Calculated properties

tetragonal Li2HgBr4 (space group I-42m), at 1.5 GPa by r²SCAN+D4 → volume 26 Å³/atom
Pb2Ti3O8 (space group C2/m), +1.5% biaxial strain in the (010) plane by DFT-r2SCAN → static dielectric constant 67
orthorhombic CaLuRh2 (space group Cmmm) by DFT-HSE06 → theoretical band gap 0.0 eV
Y2ScInN4 (space group P4/mmm), +1.5% biaxial strain in the (001) plane by MACE-MPA-0 (machine-learned potential) (remark: without LO-TO splitting) → highest zone-center phonon 477 cm-1
rock-salt ScN (space group Fm-3m), -3% biaxial strain in the (110) plane by PET-OMat-S (machine-learned potential) (remark: without LO-TO splitting) → highest zone-center phonon 380 cm-1 [lab value: ScN (Fm-3m): highest zone-centre phonon 340.7 cm⁻¹ (film, spectroscopic ellipsometry)]
orthorhombic Ni2Al (space group Cmc21), at 5 GPa by DFT-HSE06 → theoretical band gap 0.0 eV
hexagonal CrN (space group P63mc), on the lattice of MoN by DFT-r2SCAN (remark: doubtful) → magnetic moment 1.5 μB/atom
monoclinic YLu3Sb2Se2 (space group Cm) by DFT-HSE06 → volume 26 Å³/atom
tetragonal Pd5Au2Cu (space group I4/mmm) by DFT-r2SCAN → lattice constant a 5.515 Å, lattice constant c 7.984 Å, density 13.53 g/cm³, mean distance to the nearest neighbour 2.758 Å
spinel GeSi2N4 by DFT-r2SCAN (remark: without LO-TO splitting) → highest zone-center phonon 955 cm-1
Ge2Si3C2 (space group R3m) by DFT-HSE06 → volume 15 Å³/atom
V6AlGe (space group Pm-3) by DFT-PBEsol → density of states within about 0.2 eV of the Fermi level 1.735 states/eV per atom, spin polarisation near the Fermi level -2.10 %, largest spin moment on one atom 0.064 μB